In3GaAs2Sb2 (Amm2), +2% biaxial strain in the (010) plane; DFT (r2SCAN); longest distance from In to its first shell of neighbours: 2.832 Å; strain normal to the (010) plane: -1.267 %
Ti$_{3}$SnO$_{8}$ (P2); DFT (r2SCAN); shortest distance from Ti to its first shell of neighbours: 1.861 Å; longest distance from Ti to its first shell of neighbours: 2.151 Å
C4H10N2O4 (P212121), at 8 GPa; SCAN+rVV10; volume: 6 Å³/atom; vs experiment: C4H10N2O4 (P212121) at ambient pressure: volume 8.11 Å³/atom (diffraction)
Zr$_{2}$TiCo$_{3}$Cu$_{6}$ (Cmmm); DFT (r2SCAN); density: 8.427 g/cm³; mean distance to the nearest neighbour: 2.472 Å; lattice constant a: 8.211 Å; lattice constant b: 15.03 Å; lattice constant c: 5.034 Å
MgCd$_{3}$Nb$_{4}$Bi$_{4}$ (Amm2); r²SCAN-L (remark: doubtful); density of states within about 0.4 eV of the Fermi level: 0.510 states/eV per atom
Ta$_{2}$WO$_{8}$ (Cm); PET-OMat-S (machine-learned potential); volume: 14 Å³/atom
Ne (Im$\bar{3}$m); DFT (LDA) (remark: doubtful); hole mass (harmonic mean over directions): 3.602 m_e
CH3Cl (Cmc21); vdW-DF3-opt2; volume: 11 Å³/atom